Calculated properties

compound  space group  lab value  theory  me* [m₀]
wurtzite indium(III) phosphide  P63mc, No. 186  InP (P63mc): electron mass 0.078 m_e (nanostructure, along c, magneto-photoluminescence up to 29 T)  r2SCAN  0.10
Sc3Ga5O12  P21, No. 4  -  r2SCAN  0.41
inverse trirutile Cr2TeO6  -  -  r2SCAN+U  1.20
SrCrTe2  Cmcm  -  r2SCAN+rVV10  0.61
Cs2MnBr6  Fm-3m, No. 225  -  r2SCAN+U+rVV10  1.72
MnSbTe2Br  P3m1, No. 156  -  r2SCAN+rVV10  0.35
Ca5Sb2O2  Pbam, No. 55  -  r2SCAN, without spin-orbit coupling  0.38
Ra2HfO4  I4/mmm  -  r2SCAN  0.56